Calculations on In<sub>2</sub>Pt<sub>8</sub>As in P4/mmm with PET-OMAD-S (machine-learned potential) yield a formation energy of -0.34 eV per atom. With r2SCAN, we obtain for ordered Cd<sub>0.5</sub>Zn<sub>0.5</sub>Se in R3m a lowest optical phonon at the zone centre (negative if imaginary) of 28.49 cm⁻¹. Experimentally, unstrained BaFBr (P4/nmm) has an optical gap of 7.6 eV (excitation spectrum threshold). Calculations on BaFBr in P4/nmm (on the lattice of BaFCl) with PBE0 yield a calculated smallest direct gap of 6.581 eV. Calculations on InBN<sub>2</sub> in P-62m with PET-MAD-S 1.6 (machine-learned potential) (remark: doubtful: it includes the strain energy of another functional's geometry) yield a formation energy of -0.19 eV per atom. With PBE, we obtain for Er5Ni2In4 in Pbam a lattice constant a of 7.938 Å, a lattice constant b of 17.76 Å and a lattice constant c of 3.581 Å. Calculations on tetragonal silicon(IV) sulfide with GW (G0W0 from PBE) yield a calculated smallest direct gap of 4.732 eV. In experiments on Cs2NaFeF6 (Fm-3m), the volume is 16.68 Å³/atom (diffraction). Calculations on cubic Cs2NaFeF6 in Fm-3m with MACE-MPA-0 (machine-learned potential) yield a volume of 18.0 Å³ per atom. With PBE, we obtain for a 2D slab of SnBrI (on the lattice of PbBrI) (remark: doubtful) an electron affinity of 4.36 eV. With PBEsol0, we obtain for A-type gadolinium sesquioxide a magnetic moment of 2.80 μB per atom. With PBEsol, we obtain for ordered Sn<sub>0.1</sub>Si<sub>0.9</sub> in I-4 a transverse speed of sound in a polycrystal of 4.389 km/s and an elastic Debye temperature of 523.1 K. With PBEsol, we obtain for TiTaN<sub>2</sub> in P4/mmm a density of states within about 0.2 eV of the Fermi level of 0.407 states/eV per atom and a mean Fermi velocity of 9.005 10⁵ m/s. With PBE, we obtain for TiNbAl4 in Amm2 a density of 4.207 g/cm³, a mean distance to the nearest neighbour of 2.729 Å, a lattice constant a of 3.790 Å, a lattice constant b of 3.922 Å, a lattice constant c of 13.21 Å and a mean distance from the Nb site to its 12 nearest neighbours of 2.855 Å. With LDA, we obtain for ordered Ga<sub>0.6</sub>Al<sub>0.4</sub>Sb in R3m (-1.5% uniaxial strain along [1-100]) a volume of 27.8 Å³ per atom. Calculations on disulfur dichloride in Aea2 with HSE06@PBE yield a calculated smallest direct gap of 3.753 eV. Calculations on ordered LiTa<sub>0.5</sub>Nb<sub>0.5</sub>O<sub>3</sub> in R3 (-1% uniaxial strain along [0001]) with GLLB-SC yield a calculated band gap of 6.07 eV. With PBE, we obtain for Al4PAs2Sb in Cm (remark: doubtful) a static dielectric constant of 12.0. Calculations on ordered Zr<sub>0.5</sub>Ti<sub>0.5</sub>O<sub>2</sub> in I-4m2 (-1% biaxial strain in the (001) plane) with PBEsol+D3(BJ)-ATM yield a hole mass (harmonic mean over directions) of 2.842 m_e, an energy relative to the unstrained cell of 2.116 meV/atom and a mean in-plane stress, positive in tension of -2.681 GPa. Experimentally, TiCa2SiO6 (Fm-3m) has a volume of 10.17 Å³/atom (diffraction). With PBE, we obtain for TiCa<sub>2</sub>SiO<sub>6</sub> in P4/mmm a volume of 10.6 Å³ per atom. With r²SCAN+rVV10, we obtain for RuCoPd2Si8 in P4mm (+3% biaxial strain in the (001) plane) a density of states within about 0.4 eV of the Fermi level of 0.280 states/eV per atom. Experiment gives unstrained SnCdLi2S4 (Pmn21) a volume of 22.48 Å³/atom (296 K, diffraction). Calculations on SnCdLi<sub>2</sub>S<sub>4</sub> in Pmn2<sub>1</sub> (+3.6% biaxial strain in the (001) plane) with r2SCAN yield a volume of 23.9 Å³ per atom. With vdW-DF-cx, we obtain for ordered Sn<sub>0.75</sub>Si<sub>0.25</sub> in P-6m2 a density of states within about 0.2 eV of the Fermi level of 0.146 states/eV per atom. With LDA, we obtain for ScCuRbN<sub>2</sub> in P-4m2 a magnetic moment of 0.00 μB per atom. With Tersoff (force field), we obtain for germanium-IV (at 4 GPa) a lowest optical phonon at the zone centre (negative if imaginary) of 112.0 cm⁻¹. With LDA, we obtain for Cu<sub>4</sub>AgCo in Cm a magnetic moment of 0.23 μB per atom.